formula & space group & case & functional & result & measured \\
\hline
GdBiCr$_2$O$_8$ (100) surface & Imm2 & - & r²SCAN+U & surface energy 0.37 J/m² & - \\
RbVO3 & Pbcm & (120) surface & r²SCAN+rVV10 & ionization energy 6.93 eV & - \\
cubic barium zirconate & Pm$\bar{3}$m & - & a search for hops corrected in HSE06 (with a learned potential, which alone relaxed some or all structures) & migration barrier for interstitial Cu along the easiest path, by HSE06 1.315 eV & - \\
AgMgF$_3$ & Pnma & - & r²SCAN+rVV10 & computed band gap 2.70 eV & - \\
Zn$_2$TaN$_3$ & Cmc2$_1$ & - & G0W0 from r²SCAN & computed band gap by G0W0 3.64 eV & Zn2TaN3 (alloy, P63mc): band gap = 2.4 eV (film, UV-Vis absorption) \\
LaCo2Ga5 & Immm & (103) surface & r²SCAN & surface energy 1.22 J/m² & - \\
Cd$_3$BeSe$_4$ & I$\bar{4}$2m & - & HSE06 & computed least direct gap 2.03 eV; computed band gap with spin-orbit coupling 1.89 eV & - \\
Hf4TaN4 & I4/m & dilute Fe solute & PBEsol & heat of solution of Fe 1.97 eV; heat of solution of Fe at saturation 2.42 eV; change of volume by one atom of Fe -2.7 Å³ & - \\